Within PBEsol, GaAlP2 in R3m (at 1.5 GPa) (remark: without LO-TO splitting) is found to have a top optical phonon of 447 cm⁻¹.
A two-dimensional crystal of MoS2 (isotropic in-plane strain of +4.5%) was studied in PET-MAD-S 1.6 (machine-learned potential) (remark: without LO-TO splitting), where its top optical phonon equals 417 cm⁻¹.
Within r2SCAN+rVV10, MoAsBr in R3m (at 1 GPa) (remark: without LO-TO splitting) is found to have a top optical phonon of 317 cm⁻¹.
Within MACE-MPA-0 (machine-learned potential), Fe3Mn in No. 221 (biaxial ε∥ = +0.5%, (001) plane) (remark: without LO-TO splitting) is found to have a top optical phonon of 162 cm⁻¹.
PbBa2P2 in No. 36 was studied in PET-OMat-S (machine-learned potential) (remark: without LO-TO splitting), where its top optical phonon equals 249 cm⁻¹.
zinc-blende GaAs in No. 216 (biaxial ε∥ = +1.5%, (001) plane) was studied in revPBE (remark: without LO-TO splitting), where its top optical phonon equals 246 cm⁻¹. In the lab, unstrained GaAs (F-43m) shows a highest zone-centre phonon of 269.1 cm⁻¹ (polycrystal, 295 K, micro-Raman).
Within GFN1-xTB (tight binding), ordered Sn0.25Si0.75C in No. 38 (remark: without LO-TO splitting) is found to have a top optical phonon of 812 cm⁻¹.
Within PET-OMat-S+D3(BJ) (machine-learned potential), InAsAlN3 in No. 4 (remark: without LO-TO splitting) is found to have a top optical phonon of 789 cm⁻¹.
Within PBE+D3(BJ), 2H-WSe2 in No. 194 (at 1 GPa) (remark: without LO-TO splitting) is found to have a top optical phonon of 308 cm⁻¹. Experimentally, WSe2 (P63/mmc) at ambient pressure has a highest zone-centre phonon of 310 cm⁻¹ (resonant Raman scattering).
Cs2AgYCl6 in Fm-3m (-2% biaxial strain in the (001) plane) was studied in PBEsol (remark: without LO-TO splitting), where its top optical phonon equals 309 cm⁻¹.
A two-dimensional crystal of GaSe (isotropic in-plane strain of +0.8%) was studied in PBE (remark: without LO-TO splitting), where its top optical phonon equals 291 cm⁻¹.
trigonal K2GeF6 (uniaxially strained by +1% along [0001], zero transverse strain) was studied in PBEsol (remark: without LO-TO splitting), where its top optical phonon equals 580 cm⁻¹. When unstrained K2GeF6 (P-3m1) is measured, the highest zone-centre phonon is 630 cm⁻¹ (powder, Raman).
Al3PAs2 in No. 44 (at 1.5 GPa) was studied in GFN1-xTB (tight binding) (remark: without LO-TO splitting), where its top optical phonon equals 420 cm⁻¹.
Within PET-MAD-S 1.6 (machine-learned potential), ordered Si0.5Sn0.5 in No. 186 (uniaxially strained by +2% along [1-100], zero transverse strain) (remark: without LO-TO splitting) is found to have a top optical phonon of 334 cm⁻¹.
Na2Mg3P2S in No. 123 (biaxial ε∥ = -0.8%, (001) plane) was studied in SevenNet-0 (machine-learned potential) (remark: without LO-TO splitting), where its top optical phonon equals 372 cm⁻¹.
Within SevenNet-0+D3(BJ) (machine-learned potential), InS in C2/m (on the lattice of InSe) (remark: without LO-TO splitting) is found to have a top optical phonon of 262 cm⁻¹. Experiment gives unstrained InS (Pnnm) a highest zone-centre phonon of 317.6 cm⁻¹ (single crystal, 300 K, Raman scattering).
Within PET-OMat-S (machine-learned potential), a two-dimensional crystal of ordered PtS0.5Te0.5 (remark: without LO-TO splitting) is found to have a top optical phonon of 270 cm⁻¹.
GeSi3C4 in P3m1 (+1.5% biaxial strain in the (0001) plane) was studied in PBEsol (remark: without LO-TO splitting), where its top optical phonon equals 881 cm⁻¹.
cubic perovskite CdCsF3 in No. 221 (biaxial ε∥ = +1%, (001) plane) was studied in r2SCAN (remark: without LO-TO splitting), where its top optical phonon equals 402 cm⁻¹.
Within vdW-DF-C09, D022 Al3Ta (uniaxial strain ∥ [001]: -1%) (remark: without LO-TO splitting) is found to have a top optical phonon of 365 cm⁻¹.
Within PW91, TiN in No. 225 (constrained to the ZrN lattice) (remark: without LO-TO splitting) is found to have a top optical phonon of 250 cm⁻¹.
Within r2SCAN, ordered AlP0.5Sb0.5 in No. 156 (uniaxial strain ∥ [11-20]: -0.5%) (remark: without LO-TO splitting) is found to have a top optical phonon of 416 cm⁻¹.
Within PET-OMAD-S (machine-learned potential), La2AgGaSb4 in P-4m2 (remark: doubtful: it relaxed to a cell whose proportions differ from the given one's by over 8%; without LO-TO splitting) is found to have a top optical phonon of 148 cm⁻¹.
Within revPBE+D3(BJ), hexagonal ZnSe (remark: without LO-TO splitting) is found to have a top optical phonon of 231 cm⁻¹. In experiments on ZnSe (zincblende, F-43m), the highest zone-centre phonon is 207 cm⁻¹ (Raman scattering).